Computed values

## Ga3AlIn2N6 (P31m, no. 157), +1.5% strain applied along the [1-100] axis
GFN1-xTB (tight binding) results
total energy per atom referenced to zero strain: 1.170 meV/atom
uniaxial stress (tension positive): 1.750 GPa

## ordered W0.5Mo0.5 (Cmmm, no. 65), +1.5% strain applied along the [001] axis
PBE results
remark: doubtful
total energy per atom referenced to zero strain: 3.354 meV/atom

## Mo2S3Se (P21/m), +2.4% biaxial strain in the (001) plane, other dimensions held
r²SCAN+D3(BJ) results
calculated direct gap E_g,dir: 1.240 eV

## Ti2Mo2CN3 (P3m1), -0.5% uniaxial strain along [0001]
rev-vdW-DF2 results
remark: doubtful
net magnetization: 0.11 μ_B/atom

## wolframite-type FeWO4, +1% strain applied along the [001] axis
PET-OMat-S (machine-learned potential) results
volume per atom: 11.9 Å3/atom
lab value: unstrained FeWO4 (P2/c): volume 11.66 Å³/atom (diffraction)

## Hf2ZrSnSe8, atomically thin sheet
LDA results
electron work function: 5.83 eV

## BiSb3Te6, sheet
PBEsol results
ionization energy: 5.07 eV

## InGaB2N4 (P-42m)
rSCAN results
calculated bandgap energy: 2.15 eV

## W3VGeSi7 (I4mm, no. 107)
LDA results
near-Fermi-level density of states (DOS, window half-width ≈ 0.4 eV): 0.262 states/eV per atom

## Pb2TiHfO6 (Amm2)
revPBE results
remark: doubtful
electron effective mass: 1.06 m₀

## HgZnPt2F12 (P-1, no. 2)
PBEsol results
remark: doubtful
directionally averaged hole effective mass (harmonic mean): 3.237 m₀

## ordered InAs0.5Sb0.5 (P3m1, no. 156)
PBEsol results
average nearest-neighbour interatomic distance: 2.689 Å
lattice parameter a: 4.449 Å
lattice parameter c: 7.326 Å
In-site bond length averaged over the 4 nearest neighbours: 2.734 Å

## AlNi (R-3m, no. 166), biaxially strained by +4.5% in the (0001) plane
PET-MAD-S 1.6 (machine-learned potential) results
volume per atom: 13.0 Å3/atom
lab value: unstrained AlNi (Pm-3m): volume 11.96 Å³/atom (diffraction)

## CuSO4 (I-4, no. 82)
PET-OMat-S (machine-learned potential) results
volume per atom: 13.8 Å3/atom
lab value: CuSO4 (Pnma): volume 11.36 Å³/atom (diffraction)

## MoS2, atomically thin sheet, uniaxial strain of -1.5% parallel to the shortest primitive vector
PBEsol results
directionally averaged hole effective mass (harmonic mean): 0.563 m₀
total energy per atom referenced to zero strain: 2.869 meV/atom
σ_2D (uniaxial, tensile positive): -2.187 N/m

## Cu2ZnSnSSe3 (Cm, no. 8), biaxially strained by +1% in the (001) plane
PBEsol results
longest center-to-vertex distance in the Sn coordination polyhedron: 2.589 Å
ε_⊥ (normal to the (001) plane): -1.269 %

## Al3B3N4P2 (Amm2, no. 38)
r²SCAN+D3(BJ) results
near-Fermi-level density of states (DOS, window half-width ≈ 0.4 eV): 0.130 states/eV per atom

## NiAuSn8 (C222), +1.5% uniaxial strain along [001]
vdW-DF2 results
near-Fermi-level density of states (DOS, window half-width ≈ 0.2 eV): 0.429 states/eV per atom

## CuAsCl4 (C2/m, no. 12)
PET-OMat-S+D3(BJ) (machine-learned potential) results
lowest optical phonon frequency at Γ (imaginary shown as negative): -107.8 cm⁻¹

## MoWAl (I4mm, no. 107)
PET-OMat-S (machine-learned potential) results
K_0: 191 GPa

## Ni3In4 (I4/mmm, no. 139)
LDA results
E_f: -0.09 eV per atom

## GeHf2N4 (Pm, no. 6)
PBEsol results
E_f: -1.07 eV per atom

## HfWN2 (P-6m2, no. 187)
PBEsol results
E_f: -1.06 eV per atom

## Sr2HfTiO6 (P4/mmm, no. 123), biaxially strained by +2% in the (001) plane
PBEsol results
ε_⊥ (normal to the (001) plane): -0.922 %